Simulation summary

Within MACE-MPA-0 (machine-learned potential), Sr₂Mg₆Zn₃ in P-62m is found to have a lowest zone-center optical phonon frequency (negative if imaginary) of 68.40 cm^-1. Within HSE06+D3(BJ), an ultrathin sheet of TaMoS₃Se in Pmc2₁ (2 layers) is found to have a calculated energy gap of 0.00 eV. A Sc atom occupying a Ti lattice site (Sc(Ti)) in Ti₂Co₃Ni in R-3m (1 in 8) was studied in r²SCAN, where its substitutional energy equals -2.38 eV. Zn₂InMg in P-1 was studied in GGA-PBEsol (remark: doubtful: it relaxed to a cell whose proportions differ from the given one's by over 8%), where its V/N equals 18.6 Å³ per atom. Within GGA-PBEsol, a neutral vacancy on the Zr sublattice (v(Zr)) in ZrV₄Ru₅ in P4/mmm (40-atom cell) is found to have an electronic density of states near the Fermi level (within about 0.4 eV) of 1.200 states/eV per atom. A Ge atom occupying a Si lattice site (Ge(Si)) (site 1 of 2) in MgCdSi₂P₄ in I-4 (1 in 8) was studied in r²SCAN, where its length of lattice vector a equals 5.706 Å, its unit-cell parameter c equals 10.39 Å, its average nearest-neighbor distance at the 4-coordinate dopant site equals 2.327 Å and its volumetric strain based on volume per atom equals 0.698 %. An ultrathin sheet of germanium(II) oxide (GeO) in Pca2₁ (1 layer) was studied in HSE, where its conduction band minimum below the vacuum level equals 2.19 eV. Within GGA-PBEsol, an Y atom occupying a La lattice site (Y(La)) in LaScZn₂ in P4/mmm (1 in 8) is found to have a substitutional energy of -0.10 eV. Within r²SCAN, the (100) surface plane of Ag₅Sn in Cmmm (6.3 Å film) is found to have an electronic density of states near the Fermi level (within about 0.2 eV) of 0.374 states/eV per atom. Within GGA-PBEsol, a neutral Sn vacancy in ScZrSnC in P-3m1 (32-atom cell) is found to have an electronic density of states near the Fermi level (within about 0.4 eV) of 0.430 states/eV per atom. Within r2SCAN+D3(BJ), an ultrathin sheet of TaWMo₃S₁₀ in Cm (2 layers) is found to have an average nearest-neighbor distance of 2.405 Å, a z_max − z_min of the atomic positions of 9.203 Å and an average interlayer distance d of 6.056 Å. A neutral vacancy on the Pb sublattice (V(Pb)) (site 1 of 4) in Pb₇STe₆ in P-1 (28-atom cell, from the pure elements) was studied in HSE (remark: doubtful: it includes the strain energy of another functional's geometry), where its E_form equals 2.46 eV. Within HSE, the (101) surface plane of Ti₆CBi₂ in I4/mmm (9.7 Å film) (remark: doubtful: it includes the strain energy of another functional's geometry) is found to have a specific surface energy of 1.24 J m-2. Within GGA-PBEsol, the (010) surface plane of MgZn₃SeTe₃ in Cm (10.7 Å film) is found to have a conduction band minimum below the vacuum level of 3.56 eV. Within HSE, the (100) surface plane of PdIn₂ in I4/mcm (6.5 Å film) is found to have a work function φ of 4.04 eV. Within vdW-DF-cx, a P atom occupying a Se lattice site (P(Se)) in Ta₂CrS₅Se in Cm (1 in 4) is found to have an electronic density of states near the Fermi level (within about 0.4 eV) of 0.459 states/eV per atom, a DOS spin polarization near EF of -39.60 %, a net spin magnetisation per cell of 8.013 μB and a max. atomic spin moment ms of 1.869 μB. Within LDA, the (100) surface plane of Ga₂Sn₂Bi in P4/mbm (8.5 Å film) (remark: doubtful) is found to have an electronic density of states near the Fermi level (within about 0.2 eV) of 0.387 states/eV per atom. Within PET-OMAD-S (machine-learned potential), the (11-20) surface of ZnAlSbTe in R3m (4.3 Å film) is found to have a specific surface energy of 0.41 J m-2. Within GAM, a neutral vacancy on the Sr sublattice (V(Sr)) in SrPd₄Si in Pmma (24-atom cell, from the pure elements) (remark: doubtful: it includes the strain energy of another functional's geometry) is found to have an E_form of 2.45 eV. FeCo₂Ga₄ in I4/mmm was studied in BEEF-vdW, where its calculated energy gap equals 0.00 eV. The (010) surface plane of TaNbNi in Fddd (4.2 Å film) was studied in MVS, where its work function φ equals 4.07 eV. BaAl₂Si₂ in I4/mmm was studied in GGA-PBEsol, where its V/N equals 21.2 Å³ per atom. As measured, BaAl2Si2 (Pnma) has a volume of 23.17 Å³/atom (90 K, diffraction). Within SOGGA, ScPt2Zn in I-4m2 is found to have an electronic density of states near the Fermi level (within about 0.4 eV) of 0.336 states/eV per atom. Within LDA, the (110) surface plane of Pb₂SSe in I4₁/amd (10.6 Å film) is found to have a work function φ of 4.68 eV.